Simulation summary

According to DFT (LDA), Na$_2$MgZnAs$_2$ (P$\bar{4}$m2, #115) (biaxial ε$_∥$ = -2%, (001) plane) (remark: without LO-TO splitting) has a highest zone-center phonon frequency of 334 cm-1.
At the DFT-PBEsol level, LiAgGa2Si2 (P-3m1) shows a density of states within about 0.2 eV of the Fermi level of 0.213 states/eV per atom.
At the SevenNet-0 (machine-learned potential) level, ruthenium shows a volume of 13.9 Å³/atom. Experimentally, it has a volume of 13.57 Å³/atom (diffraction).
At the DFT-r2SCAN level, YScGaN$_3$ (Imm2, #44) shows a formation energy of -1.32 eV/atom.
According to DFT-PBE, V$_4$FeSiC$_2$ (I4/mcm, #140) has a formation energy of -0.39 eV/atom.
At the WC level, SrPbZr$_2$O$_6$ (I$\bar{4}$2m, #121) (remark: doubtful: it includes the strain energy of another functional's geometry) shows a formation energy of -3.15 eV/atom.
At the HSE06@PBE level, hexagonal zinc sulphide ([0001] axis strained by +2.25%, remaining dimensions unchanged) shows a computed smallest direct gap of 3.267 eV. In the lab, unstrained ZnS (2H, P63mc) shows a band gap of 3.91 eV (2 K, gap at Gamma).
According to DFT-PBEsol, bismuth phosphate (Cmmm, #65) has a density of 7.277 g/cm³, a mean distance to the nearest neighbour of 1.814 Å, a lattice constant a of 6.881 Å, a lattice constant b of 7.001 Å, a lattice constant c of 2.880 Å and a mean distance from the P site to its 6 nearest neighbours of 1.770 Å. Measurements on BiPO4 (P21/m) find a density of 6.323 g/cm³.
At the PBE+D3(BJ) level, SnZrS$_4$ (P$\bar{3}$m1, #164) shows a mean electron effective mass of 0.49 m_e.
According to DFT-PBEsol, MnFe$_2$Ni$_3$ (C2/m, #12) (uniaxial strain ∥ [100]: -1%) has a density of states within about 0.2 eV of the Fermi level of 1.395 states/eV per atom, a spin polarisation near the Fermi level of 1.03 %, a largest spin moment on one atom of 2.117 μB, an energy relative to the unstrained cell of 0.665 meV/atom and a uniaxial stress, positive in tension of -1.992 GPa.
According to EAM (force field), B2 AuMg (Pm-3m) (+3.6% uniaxial strain along [001]) has an energy relative to the unstrained cell of -2.160 meV/atom and a uniaxial stress, positive in tension of -1.074 GPa.
At the rigid-ion Morse (force field) level, Sr$_2$ZrSnO$_6$ (Amm2, #38) (remark: doubtful) shows a bulk modulus of 168 GPa.
At the DFT-PBEsol level, Ba$_2$TiVO$_6$ (P4/mmm, #123) (uniaxial strain ∥ [001]: +1%) shows a volume of 12.3 Å³/atom.
According to EAM (force field), Pd$_3$Cu (Cmmm, #65) has a volume of 14.1 Å³/atom.
According to DFT-PBEsol, rock-salt HfN (Fm-3m) has a volume of 11.4 Å³/atom. Experimentally, HfN (Fm-3m) has a volume of 11.53 Å³/atom (diffraction).
According to rigid-ion Morse (force field), MgZnSiO4 (Imma) (-1.6% biaxial strain in the (001) plane) has an energy relative to the unstrained cell of 3.042 meV/atom and a mean in-plane stress, positive in tension of -3.151 GPa.